First-principles data

Compound & Symmetry & Case & Method & Result & measured \\
\hline
Al₂Ru₃W & P4/mmm & - & hybrid DFT (HSE06) & volume 14 Å³/atom & - \\
TeO₂ (tellurium(IV) oxide) & C2 & - & hybrid DFT (HSE06) & calculated smallest direct gap 3.941 eV & TeO2 (alpha-TeO2 (paratellurite), P41212): smallest direct gap = 3.79 eV (powder, diffuse reflectance spectroscopy) \\
BeHg₃S₂Se₂ & Fmm2 & - & DFT-PBEsol & bulk modulus 62 GPa & - \\
C₆Hf₂NbTa₃ & P3m1 & - & hybrid DFT (HSE06) & volume 11 Å³/atom & - \\
AlGa₃In₃P₇ & R3m & - & PET-MAD-S 1.6 (machine-learned potential) & shear modulus (Hill average) 38.79 GPa; Young's modulus (Hill average) 98.59 GPa; elastic constant C11 129.1 GPa; elastic constant C12 45.36 GPa; elastic constant C13 37.43 GPa; elastic constant C33 146.7 GPa & - \\
W2S3Se & P3m1 & - & rev-vdW-DF2 & density 8.057 g/cm³; mean distance to the nearest neighbour 2.439 Å; lattice constant a 3.203 Å; lattice constant c 12.59 Å; mean distance from the W site to its 6 nearest neighbours 2.448 Å & - \\
GeSi₅Ti₂V & C2 & - & DFT (r2SCAN) & energy of formation -0.5 eV/atom & - \\
Al₄IrSi₂Sr & P4/mmm & keeping the CaIrAl₄Si₂ lattice & HISS+SOC & density of states within about 0.2 eV of the Fermi level 0.154 states/eV per atom & - \\
AlHfZr₂ & P4/mmm & - & DFT (r2SCAN) & phonon-limited resistivity at 300 K 37 μΩ cm & - \\
Ge₂O₇Sb₂ & C2/m & pressurized to 12 GPa & DSH & calculated smallest direct gap 3.193 eV & - \\
Ti4O5 & I4/m & - & MACE-MPA-0 (machine-learned potential) & volume 10 Å³/atom & - \\
C₃Ti₄V₂ & P31m & - & HISS & calculated band gap 0.0 eV & - \\
BiS₄Sb₃Se₂ & Cm & - & optPBE-vdW & volume 27 Å³/atom & - \\
AtCl₂Li₃ & Imm2 & - & DFT-PBEsol & static permittivity 6 & - \\
CdCsNaO₂ & C2/m & - & DFT (r2SCAN) & energy of formation -1.3 eV/atom & - \\
LiSSeY & Cmm2 & - & r2SCAN+SOC & volume 23 Å³/atom & - \\